Computed values

compound  space group  case  experiment  theory  remark  result
CoH6Lu  R-3m  +0.75% biaxial strain in the (0001) plane  -  MS2  -  theoretical energy gap 1.93 eV
NiAs-type CuSn  P63/mmc  +1.5% shear strain between [0001] and [11-20]  -  optB88-vdW  -  near-Fermi-level density of states (DOS, window half-width ≈ 0.2 eV) 0.354 states/eV per atom; ⟨vF⟩ 11.42 10⁵ m/s; total energy per atom referenced to zero strain 0.360 meV per atom; shear stress τ 0.449 GPa
Al2Se3Te2Zn2  P-3m1  -  -  LDA+U  -  harmonic average of the effective mass of holes over crystal directions 0.558 mₑ
Y3O  R-3c  -  -  LDA (VWN)  -  near-Fermi-level density of states (DOS, window half-width ≈ 0.2 eV) 1.092 states/eV per atom
RhTi2  I4/mmm  -  -  HSE06  -  atomic volume 15.1 Å³/atom
K2FeGeTe4  I-42m  -  -  M06-SX  -  largest local magnetic moment (spin contribution) 3.636 μ_B
K4Sb2Zn  R-3m  +1% biaxial strain in the (10-10) plane  -  PBEsol  -  atomic volume 42.2 Å³/atom
wurtzite zinc selenide  P63mc  -1% biaxial strain in the (11-20) plane  unstrained ZnSe (wurtzite, P63mc): band gap 2.8 eV (300 K, direct)  GW (G0W0 from HSE06)  -  theoretical energy gap 3.01 eV
copper selenophosphate (Cu3PSe4)  P-43m  +1% biaxial strain in the (001) plane  -  HSE03  -  lowest ω_opt(Γ) (< 0 if imaginary) 48.59 cm⁻¹
MgS2TeZn2  Imm2  -2.4% uniaxial strain along [100], other dimensions held  -  WC  -  theoretical minimum direct band gap 1.101 eV
AlB2-type MnB2  P6/mmm  -  volume 7.93 Å³/atom (diffraction)  HSE06  -  atomic volume 8.3 Å³/atom
AsBGaN  P-6m2  at 0.5 GPa  -  HSE06+D3(BJ)  -  theoretical minimum direct band gap 0.572 eV
Cu2HgSe3SnTe  Cm  -  -  r²SCAN  -  Γ-point frequency of the computational cell's topmost phonon branch 220.7 cm⁻¹; energy relative to the composition-weighted average of Cu2HgSnTe4 and Cu2HgSnSe4 in their I-42m forms 8.916 meV per atom
Bi2ILaO4  P4/mmm  -  -  HSE06  -  theoretical energy gap 2.03 eV
gahnite (zinc aluminate)  -  -1.5% uniaxial strain along [110]  -  r²SCAN  -  lowest ω_opt(Γ) (< 0 if imaginary) 192.1 cm⁻¹
Mg4O5V  I4/m  -  -  rSCAN  not the ground state  magnetic moment 0.30 Bohr magnetons per atom
Cd2Mg3Se5  R-3m  -  -  HSE06  -  theoretical minimum direct band gap 2.094 eV
Bi5Ga3In2  I-4m2  -  -  PET-OMAD-S (machine-learned potential)  -  single-crystal elastic constant C44 21.54 GPa; ν (Hill average) 0.320; polycrystalline longitudinal elastic wave velocity vl 2.829 km s⁻¹; shear sound speed (polycrystalline) 1.455 km s⁻¹; Debye temperature ΘD from the average sound velocity 149.6 K
MgCu2GeSe4  I-42m  -3% uniaxial strain along [001]  -  revPBE0  -  theoretical energy gap 1.92 eV
Ba2SeH2  I4/mmm  -0.5% biaxial strain in the (100) plane  -  PBEsol  without LO-TO splitting  top zone-centre optical mode 861 cm⁻¹
AgGaO5S  C2/c  -  -  r2SCAN+D3(BJ)-ATM  -  electron effective mass m* 0.41 mₑ
Ba2HFCl2  P-4m2  -  -  r2SCAN+rVV10  -  electron effective mass m* 0.57 mₑ
CuGaIrPd  F-43m  -  -  PET-OMAD-S (machine-learned potential)  -  enthalpy of formation -0.34 eV per atom
HfMg2N4Zr  P2/m  -  -  PBEsol  doubtful  direction-averaged optical dielectric constant 8.411; n_avg (long-wavelength limit, mean over directions) 2.900